## Mg2Hg2SSe3 (No. 156)
vdW-DF-cx results
remark: without LO-TO splitting
highest Γ-point phonon frequency: 347 cm^-1

## Rb2CuAuO4 (Amm2)
PBEsol+DMFT results
largest long-lived d-shell local moment in the paramagnetic state: 0.022 Bohr magnetons
largest instantaneous d-shell magnetic moment: 0.828 Bohr magnetons

## Ag5In (R32)
BEEF-vdW results
formation enthalpy: -0.02 eV atom⁻¹

## ZrRhNiCu (No. 47)
PET-OMAD-S (machine-learned potential) results
average volume per atom: 13.8 Å^3/atom

## ScZrRuFe (No. 216), -0.75% equibiaxial strain in (001)
r²SCAN results
density ρ: 7.654 g/cc
nearest-neighbor distance averaged over all atoms: 2.744 Å
smallest first-neighbour distance of scandium: 2.744 Å
largest Sc–ligand distance in the first coordination shell: 2.744 Å
lattice strain Δd/d0 of the (001) planes: 0.433 %

## HfSn2C3 (No. 156)
HSE06 results
computed bandgap energy: 1.86 eV

## Ca2TeF2 (No. 139)
HSE06+BSE results
exciton binding energy (lowest direct state): 0.496 eV
n at 589 nm including e–h interaction: 2.639

## ordered Mg0.75Cd0.25O (No. 65), at p = 15 GPa
PET-OMat-S (machine-learned potential) results
orientation-averaged phonon thermal conductivity at 300 K: 13.77 W/m·K
mean κ_lat of the monoisotopic crystal at T = 300 K: 14.39 W/m·K

## Ca2Ir2ZnSi (No. 99)
PET-MAD-S 1.6 (machine-learned potential) results
remark: without LO-TO splitting
highest Γ-point phonon frequency: 355 cm^-1

## TaTe4 (P4/mcc), +0.8% uniaxial strain along [001]
HISS+SOC results
average volume per atom: 29.5 Å^3/atom
expt.: unstrained TaTe4 (P4cc): volume 28.89 Å³/atom (diffraction)

## PbCdTe2 (No. 26)
r²SCAN results
average volume per atom: 40.2 Å^3/atom

## CsInW2O8 (No. 164)
r²SCAN results
static εr: 5.6

## MnZnS2 (No. 115)
B1WC results
magnetic moment: 0.00 μ_B/atom

## TaPd (No. 129)
PBEsol+SOC results
average volume per atom: 16.1 Å^3/atom

## Cu2TiS3 (No. 12)
HSE06 results
density ρ: 4.326 g/cc
nearest-neighbor distance averaged over all atoms: 2.274 Å
cell parameter a: 17.90 Å
unit-cell parameter b: 3.593 Å
unit cell dimension c: 6.480 Å
conventional unit-cell parameter β: 92.73 deg

## MnHgS2 (No. 26)
HSE03 results
remark: not the ground state
computed bandgap energy: 0.93 eV

## Y2H2O2SeS (No. 6), using the In2H2O2SeS cell parameters
PBEsol results
remark: without LO-TO splitting
highest Γ-point phonon frequency: 3094 cm^-1

## Al6As5Sb (No. 115)
PBEsol results
average volume per atom: 23.8 Å^3/atom

## TaCoAl (Imma)
MACE-MPA-0 (machine-learned potential) results
lowest optical-branch frequency at the BZ center (negative for an imaginary mode): 62.99 cm^-1

## SrCaAg2Ni2Si4 (C222)
PBEsol results
formation enthalpy: -0.41 eV atom⁻¹

## MgYAlSn2 (P3m1)
HSE03 results
computed bandgap energy: 0.00 eV

## Ti2InN (No. 166), using the Hf2InN cell parameters
r²SCAN+SOC results
density of electronic states g(E) within roughly 0.2 eV on either side of the Fermi level: 0.641 states/eV per atom
mean Fermi velocity ⟨vF⟩: 2.804 10⁵ m/s

## HfZrZnIn (I4/mmm)
OFR2 results
formation enthalpy: -0.27 eV atom⁻¹

## Ni4In5Sn3 (No. 215)
OFR2 results
formation enthalpy: -0.22 eV atom⁻¹

## Al5P3BiSb (No. 160), shear strain of +3.6% between the [1-100] and [0001] directions
HSE06 results
remark: doubtful
computed minimum direct band gap: 0.556 eV

## potassium germyl (KGeH3) (No. 11)
r²SCAN results
average volume per atom: 16.8 Å^3/atom

## Ca2MgN2 (C2/m), +0.5% biaxial strain in the (001) plane
r²SCANh results
computed minimum direct band gap: 1.245 eV

## NbRhSb (No. 216)
MS2 results
computed bandgap energy: 0.00 eV

## Hf2Pd2LiAg (No. 38)
r²SCAN results
density ρ: 11.02 g/cc
nearest-neighbor distance averaged over all atoms: 2.755 Å
cell parameter a: 4.855 Å
unit-cell parameter b: 4.873 Å
unit cell dimension c: 8.721 Å
Hf-site bond length averaged over the 10 nearest neighbours: 2.851 Å

## MgIn2HfO6 (No. 146)
SevenNet-l3i5 (machine-learned potential) results
lowest optical-branch frequency at the BZ center (negative for an imaginary mode): 116.0 cm^-1

## dinickel phosphide (Ni2P) (No. 225)
RPA@r²SCAN results
formation enthalpy: -0.39 eV atom⁻¹
expt.: Ni2P (P-62m): formation enthalpy -0.636 eV/atom (298 K)

## wurtzite zinc telluride (No. 186), shear strain of +1.12% between the [1-100] and [11-20] directions
bond-order (force field) results
E_strained − E_unstrained: 0.227 meV atom⁻¹
tangential stress: 0.237 GPa